Calculated properties

Formula & Space group & Case & lab value & Functional & Remark & V/N [Å3/atom] \\
\hline
SnSi$_4$Ge$_2$C & Pm & +2% biaxial strain in the (001) plane & - & LDA & - & 19.2 \\
GaSb-I & - & -3% biaxial strain in the (110) plane & - & PET-OMat-S+D3(BJ) (machine-learned potential) & - & 27.7 \\
Mg$_2$Cd$_2$Te$_3$S & Cm & - & - & HSE06 & - & 31.4 \\
GaB2P2Sb & P3m1 & - & - & r2SCAN & - & 16.6 \\
SrMg2Bi2 & I4/mmm & +1% biaxial strain in the (001) plane & - & PBEsol+D3 & - & 30.3 \\
CaInVF$_6$ & P312 & -0.75% uniaxial strain along [0001] & - & PBEsol & - & 17.4 \\
CsRbTe$_2$ & Pmc2$_1$ & - & - & r2SCAN & - & 43.4 \\
SrLaSi$_2$ & Pmc2$_1$ & - & - & SOGGA & - & 25.2 \\
IrAl$_3$ & Cmcm & - & - & PBEsol & - & 14.9 \\
Eu$_2$CdBi$_2$ & Cmc2$_1$ & - & - & HSE12s & doubtful: it relaxed to a cell whose proportions differ from the given one's by over 8% & 35.2 \\
NaLi2VO4 & I-42m & - & - & MS2 & - & 11.3 \\
NbAuLi & Cmme & at 12 GPa & - & r2SCAN+rVV10+SOC & - & 14.3 \\
B2 LiPd & - & - & volume 13.31 Å³/atom (diffraction) & MS-B86bl & - & 13.1 \\
ZrPtGa2 & Cmcm & - & - & PBEsol & - & 16.5 \\
NbNi$_6$Cd & P4/mmm & - & - & r2SCAN & - & 12.2 \\
GeSi3C3Sn & Cm & +0.5% biaxial strain in the (010) plane & - & SevenNet-0 (machine-learned potential) & - & 13.8 \\